NaAlSnPbO6 (space group R3) / MACE-MPA-0 (machine-learned potential) / G$_{VRH}$ 67.00 GPa / Young's modulus (Voigt–Reuss–Hill average) 169.6 GPa / C11 224.6 GPa / C12 91.83 GPa / C13 62.89 GPa / C33 206.7 GPa
CuSiP$_{2}$ (space group I$\bar{4}$2d, no. 122) / PET-MAD-S 1.6 (machine-learned potential) (remark: without LO-TO splitting) / highest-frequency Γ mode without LO–TO splitting 446 cm⁻¹
ordered In$_{0.8}$Al$_{0.2}$As (space group R3m, no. 160) / MACE-MPA-0 (machine-learned potential) / C44 18.94 GPa / ν$_{VRH}$ 0.323 / H$_{V}$ (empirical estimate) 3.324 GPa / longitudinal sound velocity v$_{l}$ (polycrystalline) 4.082 km/s / v$_{t}$ (polycrystal) 2.089 km/s / θ$_{D}$ from elastic constants 228.5 K
La4SnSe3 (space group I4/mmm), +1.6% uniaxial strain along [100] / PBEsol / minimum optical phonon frequency ω$_{min}$ at the Γ point (imaginary modes negative) 63.95 cm⁻¹
NaSe (sodium diselenide) (space group P6$_{3}$/mmc, no. 194), on the lattice of NaS / r2SCAN / average nearest-neighbor distance 2.764 angstrom / d$_{avg}$ (Se site to first-shell neighbours) 2.677 angstrom
Ca$_{2}$MgN$_{6}$C$_{6}$O$_{6}$ (space group R$\bar{3}$, no. 148) / PBEsol (remark: doubtful) / average electron effective mass 2.05 m_e
SbGa$_{3}$N$_{2}$As$_{2}$ (space group P3m1, no. 156) / PBEsol / average volume per atom 16.8 Å³ per atom
Be$_{3}$Zn$_{3}$S$_{5}$Se (space group P3m1, no. 156), -2% biaxial strain in the (0001) plane / r2SCAN / length of lattice vector a 3.584 angstrom / unit cell dimension c 18.29 angstrom / mass per unit volume 3.775 g/cm3 / average nearest-neighbor distance 2.186 angstrom / shortest Zn–X distance (X in the first shell) 2.269 angstrom / distance from Zn to its farthest first-shell neighbor 2.349 angstrom
ordered Cs$_{0.5}$Rb$_{0.5}$Te (space group Pmc2$_{1}$, no. 26), -2% biaxial strain in the (001) plane / PBEsol / average volume per atom 39.6 Å³ per atom
HfNbTi$_{2}$N$_{4}$ (space group I4/mmm, no. 139) / HSE06 / computed bandgap energy 0.00 eV
LaPdInGa$_{2}$ (space group I$\bar{4}$m2, no. 119), on the lattice of LaPdHgGa2 / HSE06 (remark: without LO-TO splitting) / highest-frequency Γ mode without LO–TO splitting 245 cm⁻¹
FePt$_{2}$Ni (space group P4/mmm, no. 123) / RPA@PBEsol (remark: doubtful: it includes the strain energy of another functional's geometry) / formation enthalpy -0.30 eV per atom
ordered BeSe$_{0.5}$S$_{0.5}$ (space group Imma, no. 74) / HSE06+D3 / mass per unit volume 3.067 g/cm3 / average nearest-neighbor distance 2.141 angstrom / length of lattice vector a 4.973 angstrom / b lattice parameter 4.993 angstrom / unit cell dimension c 11.26 angstrom / average distance from Se to its 4 nearest neighbors 2.242 angstrom
Pb3CdTe4 (space group C2/m) / PBEsol / computed bandgap energy 0.25 eV
Pb5SnS4Se2 (space group P-3m1) / SevenNet-l3i5 (machine-learned potential) (remark: without LO-TO splitting) / highest-frequency Γ mode without LO–TO splitting 233 cm⁻¹
MgGa$_{2}$SiN$_{4}$ (space group I$\bar{4}$2m, no. 121) / PBEsol (remark: without LO-TO splitting) / highest-frequency Γ mode without LO–TO splitting 794 cm⁻¹
MgYPdGa (space group F$\bar{4}$3m, no. 216) / HSE06 / minimum optical phonon frequency ω$_{min}$ at the Γ point (imaginary modes negative) 73.36 cm⁻¹
Pt$_{6}$Ge$_{2}$Si (space group P$\bar{6}$2m, no. 189) / HSE06 / computed bandgap energy 0.00 eV
YVS$_{4}$ (space group P$\bar{1}$, no. 2), at 3 GPa / rVV10 / computed minimum direct band gap 1.233 eV
PbTe3 (space group P4/mmm), on the lattice of SnTe3 / r2SCAN (remark: without LO-TO splitting) / highest-frequency Γ mode without LO–TO splitting 141 cm⁻¹
InGe2NbO8 (space group I-4m2) / PBEsol / total (electronic + ionic) dielectric constant 17.5
CaO (quicklime) (space group P6$_{3}$/mmc, no. 194), +1.5% biaxial strain in the (0001) plane, other dimensions held / r2SCAN / computed bandgap energy 3.60 eV [experimental value: unstrained CaO (Fm-3m): optical gap 6.9 eV (at an unstated temperature)]
GeSc$_{2}$STe$_{3}$ (space group R3m, no. 160), +1% biaxial strain in the (0001) plane / r²SCAN+rVV10 / computed bandgap energy 0.00 eV
HfTi2 (space group P-62m) / GAM / density of states N(E) averaged over approximately E$_{F}$ ± 0.2 eV 0.983 states/eV per atom
LaGaSe$_{2}$ (space group Pmc2$_{1}$, no. 26) / HISS / computed bandgap energy 1.19 eV
Sc$_{3}$Br$_{2}$ClI$_{6}$ (space group Cm, no. 8) / rVV10 (remark: doubtful) / hole effective mass m$_{h}$* harmonically averaged over directions 1.891 m_e
SrPd2Zn (space group R-3m) / MACE-MPA-0 (machine-learned potential) (remark: without LO-TO splitting) / highest-frequency Γ mode without LO–TO splitting 170 cm⁻¹
Sr$_{2}$CaS$_{3}$ (space group P$\bar{3}$m1, no. 164) / LDA (remark: doubtful: it includes the strain energy of another functional's geometry) / formation enthalpy -2.30 eV per atom
ScInO$_{3}$ (space group Pmn2$_{1}$, no. 31) / r2SCAN / average electronic part of the relative permittivity 5.023 / polarization-averaged long-wavelength refractive index 2.241
MgAg$_{2}$SnS$_{4}$ (space group P$\bar{4}$2m, no. 111), -2% biaxial strain in the (001) plane / PBEsol / average volume per atom 22.9 Å³ per atom
L10 CoPt (space group P4/mmm), -1% uniaxial strain along [001] / r2SCAN / magnetization M 1.22 μB/atom [experimental value: unstrained CoPt (P4/mmm): net moment 1.2 μB/atom]
SrNiSeO6 (space group P312), at 2 GPa / revTPSS / computed minimum direct band gap 1.328 eV